First-principles data

Q: What does r²SCAN+rVV10 give for Cs<sub>7</sub>AsTe<sub>2</sub> in No. 194?
A: The volume is 53.7 Å³ per atom.

Task: estimate the DFT (r2SCAN) result for Ta<sub>2</sub>Pd<sub>2</sub>C in No. 164 (without spin polarization).
Answer: volume 14.6 Å³ per atom

Task: estimate the DFT (r2SCAN) result for ScAg<sub>3</sub>Hg<sub>2</sub> in No. 189.
Answer: volume 19.1 Å³ per atom

Q: What does DFT (r2SCAN) give for Rb<sub>2</sub>CaCdF<sub>6</sub> in No. 26?
A: The volume is 17.3 Å³ per atom.

Task: estimate the DFT (r2SCAN) result for Co6O7(OH)5 in P21/m.
Answer: volume 7.4 Å³ per atom

Q: What does DFT (r2SCAN) give for Ba<sub>4</sub>SrH<sub>4</sub>(CN<sub>2</sub>)<sub>3</sub> in No. 127?
A: The volume is 17.1 Å³ per atom.

Q: What does DFT (r2SCAN) give for Ba<sub>5</sub>Ge<sub>3</sub> in No. 140?
A: The volume is 38.1 Å³ per atom.
In the lab, Ba5Ge3 (P4/ncc) shows a volume of 37.54 Å³/atom (298 K, diffraction).

Q: What does DFT (r2SCAN) give for Mg<sub>2</sub>Co<sub>3</sub>Ge in No. 194?
A: The volume is 13.8 Å³ per atom.

Q: What does DFT (r2SCAN) give for MgTaON in No. 186?
A: The volume is 10.1 Å³ per atom.

Task: estimate the DFT (r2SCAN) result for NaNbO<sub>2</sub> in No. 187.
Answer: volume 10.9 Å³ per atom
Experiment gives NaNbO2 (P63/mmc) a volume of 11.01 Å³/atom (diffraction).

Q: What does r²SCAN+rVV10 give for Ti4Nb2S9 in P-3m1?
A: The volume is 17.8 Å³ per atom.

Task: estimate the DFT (r2SCAN) result for Sr<sub>3</sub>GeN<sub>3</sub> in No. 148.
Answer: volume 18.9 Å³ per atom

Task: estimate the hybrid DFT (HSE06) result for AgGePH<sub>3</sub>I<sub>3</sub> in No. 9.
Answer: volume 29.1 Å³ per atom

Q: What does PBE0 give for HfO<sub>2</sub> in No. 137?
A: The volume is 11.1 Å³ per atom.
In the lab, HfO2 (P21/c) shows a volume of 11.53 Å³/atom (diffraction).

Q: What does DFT (r2SCAN) give for MoRe<sub>2</sub>B in No. 63?
A: The volume is 12.5 Å³ per atom.

Q: What does DFT (r2SCAN) give for Be<sub>2</sub>(BO<sub>3</sub>)F in No. 61?
A: The volume is 9.3 Å³ per atom.
Measurements on Be2(BO3)F (C2/c) find a volume of 10.13 Å³/atom (diffraction).